{"compound": "RuCoNiSi6", "space_group": "I4mm", "system": "at 4.5 GPa", "method": "DFT (PBEsol)", "D(E) averaged from about 0.2 eV below to about 0.2 eV above E_F [states/eV per atom]": 0.343}
{"compound": "W2CoAl5", "space_group": "P4/mmm", "method": "DFT (r2SCAN)", "D(E) averaged from about 0.2 eV below to about 0.2 eV above E_F [states/eV per atom]": 0.305, "spin polarization around the Fermi energy [%]": -63.42, "largest single-site spin moment (m_max) [μB]": 1.679}
{"compound": "Ga₅N₂P₂As", "space_group": "No. 160", "system": "uniaxial [0001] strain of +2%", "method": "DFT (PBE)", "D(E) averaged from about 0.2 eV below to about 0.2 eV above E_F [states/eV per atom]": 0.057, "E_strained − E_unstrained [meV atom⁻¹]": 3.631, "σ (uniaxial, tension positive) [GPa]": 3.393}
{"compound": "ScNbSe₄", "space_group": "No. 187", "system": "+2.4% (0001) biaxial strain", "method": "DFT (r2SCAN)", "D(E) averaged from about 0.2 eV below to about 0.2 eV above E_F [states/eV per atom]": 1.118}
{"compound": "Heusler ZnCo₂Ge", "method": "DFT (LDA)", "D(E) averaged from about 0.2 eV below to about 0.2 eV above E_F [states/eV per atom]": 0.648, "mean Fermi velocity ⟨v_F⟩ [10⁵ m/s]": 2.667, "largest single-site spin moment (m_max) [μB]": 0.000}
{"compound": "manganese mononitride", "space_group": "No. 225", "method": "DFT (PBEsol)", "remark": "not the ground state", "D(E) averaged from about 0.2 eV below to about 0.2 eV above E_F [states/eV per atom]": 0.602, "mean Fermi velocity ⟨v_F⟩ [10⁵ m/s]": 5.170, "spin polarization around the Fermi energy [%]": -12.44, "largest single-site spin moment (m_max) [μB]": 2.372, "energy relative to wurtzite [meV atom⁻¹]": 8.14, "experiment": "MnN (θ, tetragonally distorted rocksalt, I4/mmm): ordered moment 3.3 μB (for Mn, 298 K, neutron powder diffraction)"}
{"compound": "ZrVC2", "space_group": "R-3m", "system": "on the lattice of ZrTaC2", "method": "DFT (LDA)", "D(E) averaged from about 0.2 eV below to about 0.2 eV above E_F [states/eV per atom]": 0.510, "mean Fermi velocity ⟨v_F⟩ [10⁵ m/s]": 3.593}
{"compound": "CsCl-type IrAl", "method": "DFT (LDA)", "remark": "doubtful", "D(E) averaged from about 0.2 eV below to about 0.2 eV above E_F [states/eV per atom]": 0.277}
{"compound": "alpha-titanium", "system": "-2.4% (101̄0) biaxial strain", "method": "DFT (LDA)", "D(E) averaged from about 0.2 eV below to about 0.2 eV above E_F [states/eV per atom]": 1.139, "mean Fermi velocity ⟨v_F⟩ [10⁵ m/s]": 2.513, "E_strained − E_unstrained [meV atom⁻¹]": 12.69, "mean in-plane stress σ_∥ (positive = tensile) [GPa]": -4.176}
{"compound": "Ta₂Nb₂Si₃Ge", "space_group": "No. 6", "system": "-0.75% (001) biaxial strain", "method": "TPSS", "D(E) averaged from about 0.2 eV below to about 0.2 eV above E_F [states/eV per atom]": 0.374}
{"compound": "RuTaO4", "space_group": "Cmmm", "system": "at 15 GPa", "method": "DFT (PBEsol)", "D(E) averaged from about 0.2 eV below to about 0.2 eV above E_F [states/eV per atom]": 0.577}
{"compound": "Li3Al2", "space_group": "R-3m", "system": "on the lattice of Li3In2", "method": "DFT (PBE)", "D(E) averaged from about 0.2 eV below to about 0.2 eV above E_F [states/eV per atom]": 0.230, "direction-averaged ω_p [eV]": 4.673, "unscreened plasma energy in the basal plane [eV]": 4.783, "ω_p ∥ c [eV]": 4.445, "ρ × λ (directional average) [10⁻¹⁶ Ω m²]": 18.86, "ρλ figure of merit for basal-plane transport [10⁻¹⁶ Ω m²]": 17.81}
{"compound": "KSn2PCl6", "space_group": "P4/mmm", "system": "on the lattice of RbSn2PCl6", "method": "DFT (PBEsol)", "D(E) averaged from about 0.2 eV below to about 0.2 eV above E_F [states/eV per atom]": 1.381}
{"compound": "HfReS₂Se₂", "system": "atomically thin sheet, constrained to the MoReS₂Se₂ lattice", "method": "DFT (PBE)", "D(E) averaged from about 0.2 eV below to about 0.2 eV above E_F [states/eV per atom]": 0.382}
{"compound": "CsCl-type TiFe", "system": "+3.6% (001) biaxial strain", "method": "DFT (PBE)", "remark": "doubtful", "D(E) averaged from about 0.2 eV below to about 0.2 eV above E_F [states/eV per atom]": 0.354}
{"compound": "ordered W₀.₅Mo₀.₅Si₂", "space_group": "No. 12", "system": "+2% (001) biaxial strain, out-of-plane dimension fixed", "method": "DFT (PBEsol)", "D(E) averaged from about 0.2 eV below to about 0.2 eV above E_F [states/eV per atom]": 0.100, "E_strained − E_unstrained [meV atom⁻¹]": 17.77, "mean in-plane stress σ_∥ (positive = tensile) [GPa]": 10.53}
{"compound": "ZrWMo2N4", "space_group": "P-3m1", "system": "+2.4% biaxial strain in the (0001) plane, other dimensions held", "method": "DFT (PBE)", "D(E) averaged from about 0.2 eV below to about 0.2 eV above E_F [states/eV per atom]": 0.427, "E_strained − E_unstrained [meV atom⁻¹]": 24.37, "mean in-plane stress σ_∥ (positive = tensile) [GPa]": 15.04}
{"compound": "zirconium tribromide", "space_group": "No. 193", "system": "+0.8% (112̄0) biaxial strain", "method": "optB88-vdW", "remark": "doubtful", "D(E) averaged from about 0.2 eV below to about 0.2 eV above E_F [states/eV per atom]": 0.411}
{"compound": "AgCu₃InBi", "space_group": "No. 187", "method": "DFT (LDA)", "D(E) averaged from about 0.2 eV below to about 0.2 eV above E_F [states/eV per atom]": 0.320}
{"compound": "trizinc diantimonide", "space_group": "No. 224", "method": "DFT (PBEsol)", "remark": "doubtful", "D(E) averaged from about 0.2 eV below to about 0.2 eV above E_F [states/eV per atom]": 0.208}
{"compound": "PtRu3", "space_group": "R-3m", "system": "on the lattice of PtNi3", "method": "DFT (PBE)", "D(E) averaged from about 0.2 eV below to about 0.2 eV above E_F [states/eV per atom]": 0.831, "mean Fermi velocity ⟨v_F⟩ [10⁵ m/s]": 6.244}
{"compound": "CdLiBi", "space_group": "No. 129", "system": "constrained to the MgLiBi lattice", "method": "RPBE+D3", "D(E) averaged from about 0.2 eV below to about 0.2 eV above E_F [states/eV per atom]": 0.309}
{"compound": "La2Ni2In", "space_group": "P4/mbm", "system": "+1.5% shear strain between [110] and [001]", "method": "DFT (r2SCAN)", "D(E) averaged from about 0.2 eV below to about 0.2 eV above E_F [states/eV per atom]": 0.663, "E_strained − E_unstrained [meV atom⁻¹]": 0.584, "shear component of the stress tensor [GPa]": 0.553}
{"compound": "PbVN₂", "space_group": "No. 166", "system": "at p = 4 GPa", "method": "DFT (PBEsol)", "remark": "doubtful", "D(E) averaged from about 0.2 eV below to about 0.2 eV above E_F [states/eV per atom]": 0.358}
{"compound": "t-platinum dibismuthide", "system": "-2% (0001) biaxial strain", "method": "DFT (PBE)", "D(E) averaged from about 0.2 eV below to about 0.2 eV above E_F [states/eV per atom]": 0.357, "mean in-plane stress σ_∥ (positive = tensile) [GPa]": -2.075}
{"compound": "FeMn₃Zn₄", "space_group": "No. 123", "method": "PBE+rVV10L", "D(E) averaged from about 0.2 eV below to about 0.2 eV above E_F [states/eV per atom]": 0.628, "spin polarization around the Fermi energy [%]": -34.90, "largest single-site spin moment (m_max) [μB]": 2.836}
{"compound": "FeB-type hafnium monosilicide", "system": "-1% (001) biaxial strain", "method": "DFT (PBE)", "D(E) averaged from about 0.2 eV below to about 0.2 eV above E_F [states/eV per atom]": 0.234, "E_strained − E_unstrained [meV atom⁻¹]": 3.527, "mean in-plane stress σ_∥ (positive = tensile) [GPa]": -3.310}
{"compound": "InGaNAs", "space_group": "No. 6", "method": "DFT (PBE)", "D(E) averaged from about 0.2 eV below to about 0.2 eV above E_F [states/eV per atom]": 0.104}
{"compound": "ZrTa2W2Cr", "space_group": "C2/m", "method": "DFT (PBEsol)", "D(E) averaged from about 0.2 eV below to about 0.2 eV above E_F [states/eV per atom]": 0.501}
{"compound": "B1 lutetium monosulfide", "method": "WC", "D(E) averaged from about 0.2 eV below to about 0.2 eV above E_F [states/eV per atom]": 0.428, "mean Fermi velocity ⟨v_F⟩ [10⁵ m/s]": 9.102}
{"compound": "LaCu₂", "space_group": "No. 191", "method": "DFT (LDA)", "D(E) averaged from about 0.2 eV below to about 0.2 eV above E_F [states/eV per atom]": 0.617}
{"compound": "rock-salt iron(II) oxide", "method": "DFT (PBEsol)", "D(E) averaged from about 0.2 eV below to about 0.2 eV above E_F [states/eV per atom]": 0.597, "mean Fermi velocity ⟨v_F⟩ [10⁵ m/s]": 3.259, "spin polarization around the Fermi energy [%]": -99.37, "largest single-site spin moment (m_max) [μB]": 3.541, "experiment": "ordered moment 4.03 μB (for Fe, for the composition Fe₀.₉₉O, at 8 K, by neutron diffraction, on a powder)"}